Crystal	Space group	System	Functional	Remark	Result	experimental value
trigonal Nb$_{2}$S$_{8}$SnZr	P3m1	-	PBE+D3(BJ)	-	electronic density of states near the Fermi level (within about 0.4 eV) 0.342 states/eV per atom; VRH shear modulus G 30.64 GPa; Hill-averaged Young's modulus 74.34 GPa; C11 146.6 GPa; C12 32.52 GPa; C13 10.84 GPa	-
triclinic GeS$_{3}$SeSn	P1	(001) in-plane biaxial strain of +1.5%	optB86b-vdW	-	theoretical E$_{gap}$ 1.93 eV	-
gallium(II) sulfide (GaS)	-	2D sheet	LDA	doubtful	hole effective mass (harmonic mean over directions) 2.666 m₀	-
rhombohedral Cl$_{12}$Cs$_{4}$GeHf	R-3m	-	PBEsol	doubtful	hole effective mass (harmonic mean over directions) 2.299 m₀	-
orthorhombic Mo$_{3}$S$_{8}$Ta	Imm2	uniaxial strain ∥ [001]: -0.5%	PBE+D3(BJ)	-	lattice parameter a 3.195 angstrom; lattice constant b 23.91 angstrom; cell length c 5.502 angstrom; crystal density 5.732 g cm⁻³; mean NN distance 2.407 angstrom; minimum first-shell distance around S 2.403 angstrom	-
Na2S	P42/mnm	-	rev-vdW-DF2	-	average volume per atom 27.6 Å³/atom	Na2S (Fm-3m): volume 23.39 Å³/atom (diffraction)
Mo2S3Se	P3m1	+1% uniaxial strain along [11-20], other dimensions held	PBE+D3(BJ)	-	ΔE vs. the undeformed cell 1.057 meV per atom; stress along the uniaxial loading direction (positive for tension) 2.115 GPa	-
trigonal ordered AlP$_{0.25}$As$_{0.75}$	P3m1	-	GFN1-xTB (tight binding)	without LO-TO splitting	ω$_{max}$(Γ) 414 1/cm	-